Simulation summary

| Compound | Symmetry | System | measured | Method | Remark | Result |
|---|---|---|---|---|---|---|
| rhombohedral ordered Ba2Zn0.5Cd0.5Sn | R-3m, #166 | - | - | SevenNet-0 (machine-learned potential) | - | lowest zone-centre optic mode frequency (negative when imaginary) 25.05 cm-1 |
| orthorhombic TiVW2N2 | C2221, #20 | biaxial ε_∥ = -3%, (001) plane | - | LDA | - | N(E) within ~0.4 eV of E_F 0.407 states/eV per atom; strain energy per atom 39.67 meV/atom; mean biaxial stress (tension positive) -19.81 GPa |
| hexagonal BaTiSi3O9 | P-6c2, #188 | biaxial ε_∥ = -0.5%, (10-10) plane | unstrained BaTiSi3O9 (P-6c2): volume 13.31 Å³/atom (diffraction) | PET-OMat-S (machine-learned potential) | - | mean atomic volume 14 Å³ per atom |
| monoclinic Mo3CrN4 | P2/m, #10 | biaxial ε_∥ = +2%, (001) plane | - | PBEsol | doubtful | d_max from Mo to its first coordination shell 2.201 Å; out-of-plane strain ε_⊥ for the (001) orientation -1.057 % |